RbClO3 (R3m): calculated and measured properties

Lattice constant a: calculated: vdW-DF-cx 6.068 Å; r²SCAN+D3 6.041 Å; optB86b-vdW 6.047 Å; r2SCAN meta-GGA 6.066 Å; vdW-DF2 6.149 Å; HSE06 hybrid DFT 6.033 Å; DFT-LDA 5.877 Å; BEEF-vdW 6.209 Å; optB88-vdW 6.044 Å; r²SCAN0 6.067 Å; DFT (PBE) 6.065 Å; PBE0 6.03 Å; DFT (PBEsol) 6.005 Å; MS2 6.074 Å | lab: 6.092 Å (KBrO3 type); 6.089 Å; 6.09 Å (G0_7 type)
Formation energy: calculated: vdW-DF-cx -0.84 eV/atom; DFT (PBEsol) -0.846 eV/atom; DFT-LDA -1.075 eV/atom; SevenNet-l3i5+D3(BJ) (machine-learned potential) -0.838 eV/atom; MS2 -0.699 eV/atom; rVV10 -0.836 eV/atom; vdW-DF2 -0.774 eV/atom; r2SCAN meta-GGA -0.81 eV/atom; optB88-vdW -0.877 eV/atom; PBE+D3 -0.949 eV/atom; PBE+D3(BJ) -0.813 eV/atom; HSE06 hybrid DFT -0.686 eV/atom; HSE06+D3 -0.803 eV/atom; r²SCAN+D4 -0.851 eV/atom | lab: -392.3 kJ/mol, or -0.8132 eV/atom (formation enthalpy, 298.15 K)
Volume: calculated: HSE06 hybrid DFT 18.76 Å³/atom; revPBE+D3(BJ) 17.91 Å³/atom; rVV10 17.05 Å³/atom; DFT (PBE) 19.59 Å³/atom; LAK 16.71 Å³/atom; optB86b-vdW 17.05 Å³/atom; PBE0 19 Å³/atom; vdW-DF3-opt2 16.81 Å³/atom; DFT (PBEsol) 17.27 Å³/atom; r²SCAN+rVV10 16.53 Å³/atom; B3LYP 20 Å³/atom; r²SCAN+D3 16.83 Å³/atom; DFT-LDA 15.38 Å³/atom; r2SCAN meta-GGA 17.12 Å³/atom | lab: 17.51 Å³/atom (diffraction)
Lattice constant c: calculated: DFT-LDA 7.77 Å; PBE0 9.049 Å; MS2 8.258 Å; revTPSS 9.231 Å; HSE06+D3 8.13 Å; DFT (PBE) 9.215 Å; r2SCAN meta-GGA 8.059 Å; vdW-DF3-opt2 8.027 Å; DFT (PBEsol) 8.283 Å; LAK 7.981 Å; vdW-DF-cx 8.189 Å; PBE+D3 8.414 Å; r²SCANh 8.092 Å; HSE06 hybrid DFT 9.057 Å | lab: 8.173 Å (KBrO3 type)
Density: calculated: r²SCAN+rVV10 3.39 g/cm³; DFT (PBEsol) 3.249 g/cm³; DFT (PBE) 2.863 g/cm³; HSE06 hybrid DFT 2.99 g/cm³; rev-vdW-DF2 3.27 g/cm³; r2SCAN meta-GGA 3.24 g/cm³; r²SCAN0 3.28 g/cm³ | lab: 3.19 g/cm³ (hexagonal)